Sc₄As₃S (space group Cmmm); r²SCAN; plasma frequency: 3.9 eV; vF,rms: 0.70 ×10⁶ m/s; ω_log: 25 meV; α²F(ω)/ω-weighted RMS phonon energy: 27 meV; λ⟨ω²⟩: 130 meV²; λ-weighted median phonon energy: 28 meV
SrPtIn2 (space group Cmcm); PBEsol with spin–orbit coupling; Drude plasma frequency in the a direction: 4.2 eV; ħω_p,b: 3.5 eV; Drude plasma energy ħω_p in the c direction: 4.3 eV
Zr₃RhIrIn₃ (space group P-6); PBEsol with spin–orbit coupling; plasma frequency: 3.1 eV; vF,rms: 0.43 ×10⁶ m/s; N(EF) for both spins: 0.40 per eV per atom; total e–ph coupling constant: 0.30; transport electron-phonon coupling constant: 0.33; median phonon energy weighted by α_tr²F(ω)/ω: 14 meV
hexagonal WC (space group P-6m2); PBEsol with spin–orbit coupling; plasma frequency: 3.0 eV; vF,rms: 0.49 ×10⁶ m/s; N(EF) for both spins: 0.15 per eV per atom; total e–ph coupling constant: 0.15; transport electron-phonon coupling constant: 0.16; median phonon energy weighted by α_tr²F(ω)/ω: 67 meV
NiAs-type PdSb; PBEsol with spin–orbit coupling; plasma frequency: 6.6 eV; vF,rms: 0.86 ×10⁶ m/s; N(EF) for both spins: 0.44 per eV per atom; total e–ph coupling constant: 0.53; transport electron-phonon coupling constant: 0.58; median phonon energy weighted by α_tr²F(ω)/ω: 7.9 meV
GdZnSn2 (space group P4/nmm); PBEsol; spin-resolved plasma frequency ωp (each spin): 3.1 eV; density of states at the Fermi level per spin: 0.22 per eV per atom; λep in each spin channel: 0.51; transport EPC parameter in each spin channel: 0.53
half-Heusler MgPdSb (space group F-43m); PBEsol with spin–orbit coupling; plasma frequency: 6.0 eV; vF,rms: 0.82 ×10⁶ m/s; N(EF) for both spins: 0.41 per eV per atom; total e–ph coupling constant: 0.34; transport electron-phonon coupling constant: 0.33; median phonon energy weighted by α_tr²F(ω)/ω: 14 meV
Ni2ZnAl (space group P4/mmm); r²SCAN; Drude plasma frequency in the a direction: 6.3 eV; Drude plasma energy ħω_p in the c direction: 6.3 eV
C40 TaGe₂; PBEsol with spin–orbit coupling; Drude plasma frequency in the a direction: 3.7 eV; Drude plasma energy ħω_p in the c direction: 3.7 eV
HfCu₂P₂ (space group P-3m1); r²SCAN; Drude plasma frequency in the a direction: 2.4 eV; Drude plasma energy ħω_p in the c direction: 2.9 eV
NiGe₂ (space group Fm-3m); r²SCAN; plasma frequency: 6.5 eV; vF,rms: 0.85 ×10⁶ m/s; N(EF) for both spins: 0.34 per eV per atom; total e–ph coupling constant: 0.40; transport electron-phonon coupling constant: 0.43; median phonon energy weighted by α_tr²F(ω)/ω: 15 meV
Zr₃PtCu₂Al₃ (space group P-62m); PBEsol with spin–orbit coupling; plasma frequency: 2.3 eV; vF,rms: 0.27 ×10⁶ m/s; N(EF) for both spins: 0.47 per eV per atom; total e–ph coupling constant: 0.26; transport electron-phonon coupling constant: 0.27; median phonon energy weighted by α_tr²F(ω)/ω: 18 meV
HoPt (space group Pnma); r²SCAN; Drude plasma frequency in the a direction: 4.2 eV; ħω_p,b: 4.6 eV; Drude plasma energy ħω_p in the c direction: 3.3 eV
TbPdTl (space group P-62m); r²SCAN; plasma frequency: 3.6 eV; vF,rms: 0.35 ×10⁶ m/s; ω_log: 8.6 meV; α²F(ω)/ω-weighted RMS phonon energy: 10 meV; λ⟨ω²⟩: 72 meV²; λ-weighted median phonon energy: 9.3 meV
FeCuSb (space group P4/nmm); PBEsol; spin-resolved plasma frequency (majority channel): 4.1 eV; majority-spin DOS at EF: 0.21 per eV per atom; majority-spin electron–phonon coupling constant λ: 0.32; spin-resolved λtr for the majority channel: 0.35; minority-spin plasma energy: 1.1 eV; density of states at the Fermi energy in the minority spin channel: 0.16 per eV per atom
CaPtSi (space group P2₁3); r²SCAN; plasma frequency: 2.9 eV; vF,rms: 0.62 ×10⁶ m/s; ω_log: 14 meV; α²F(ω)/ω-weighted RMS phonon energy: 23 meV; λ⟨ω²⟩: 110 meV²; λ-weighted median phonon energy: 15 meV
YCu₂ (space group Imma); r²SCAN; plasma frequency: 4.3 eV; vF,rms: 0.45 ×10⁶ m/s; N(EF) for both spins: 0.62 per eV per atom; total e–ph coupling constant: 0.50; transport electron-phonon coupling constant: 0.51; median phonon energy weighted by α_tr²F(ω)/ω: 11 meV
Mg₂PtSi (space group P6₃/mmc); r²SCAN; plasma frequency: 4.6 eV; vF,rms: 0.83 ×10⁶ m/s; ω_log: 18 meV; α²F(ω)/ω-weighted RMS phonon energy: 24 meV; λ⟨ω²⟩: 160 meV²; λ-weighted median phonon energy: 16 meV
CaIrSi3 (space group I4mm); PBEsol with spin–orbit coupling; plasma frequency: 4.3 eV; vF,rms: 0.56 ×10⁶ m/s; N(EF) for both spins: 0.39 per eV per atom; total e–ph coupling constant: 0.55; transport electron-phonon coupling constant: 0.54; median phonon energy weighted by α_tr²F(ω)/ω: 20 meV; vs experiment: electron–phonon coupling constant = 0.56 (noncentrosymmetric tetragonal, CeIrSi3 structure type, single crystal, by McMillan's formula, specific heat with McMillan inversion)
C49 HfSi₂ (space group Cmcm); PBEsol with spin–orbit coupling; plasma frequency: 3.7 eV; vF,rms: 0.62 ×10⁶ m/s; ω_log: 24 meV; α²F(ω)/ω-weighted RMS phonon energy: 30 meV; λ⟨ω²⟩: 200 meV²; λ-weighted median phonon energy: 25 meV; vs experiment: plasma energy = 1.5 eV (Drude parameters from optical data collated by Nava et al.)
HfZr₄C₅ (space group I4/mmm); PBEsol with spin–orbit coupling; plasma frequency: 3.0 eV; vF,rms: 0.60 ×10⁶ m/s; N(EF) for both spins: 0.12 per eV per atom; total e–ph coupling constant: 0.16; transport electron-phonon coupling constant: 0.18; median phonon energy weighted by α_tr²F(ω)/ω: 57 meV
Y₂Fe₁₇C₃ (space group R-3m); PBEsol; spin-resolved plasma frequency (majority channel): 1.9 eV; majority-spin DOS at EF: 0.40 per eV per atom; majority-spin electron–phonon coupling constant λ: 0.31; spin-resolved λtr for the majority channel: 0.32; minority-spin plasma energy: 1.1 eV; density of states at the Fermi energy in the minority spin channel: 0.67 per eV per atom
HfZr₅ (space group P6/mmm); r²SCAN; Drude plasma frequency in the a direction: 3.8 eV; Drude plasma energy ħω_p in the c direction: 3.9 eV
HfCo2Si2 (space group I4/mmm); r²SCAN; Drude plasma frequency in the a direction: 3.8 eV; Drude plasma energy ħω_p in the c direction: 5.7 eV